Calculated properties

Crystal & Symmetry & experiment & Functional & Cell volume per atom [A^3/atom] \\
\hline
MgPd$_{6}$W & P4/mmm & - & r²SCAN & 14.9 \\
Ca2Au4InAl3 & P-4m2 & - & r²SCAN & 21.0 \\
Sr2Au4InSi3 & P-4m2 & - & r²SCAN & 21.1 \\
K$_{3}$MoO$_{6}$Sr$_{2}$ & C2/m & - & r2SCAN+U & 16.2 \\
Ca$_{2}$HfMoO$_{6}$ & P2$_{1}$/c & - & r2SCAN+U & 12.4 \\
Cr$_{2}$NiRh & Pmmn & - & r²SCAN & 12.7 \\
O$_{2}$Sr & Pnma & O2Sr (I4/mmm): volume 13.76 Å³/atom (diffraction) & r²SCAN & 15.2 \\
AgO$_{8}$W$_{2}$Y & P2/c & - & r²SCAN & 12.7 \\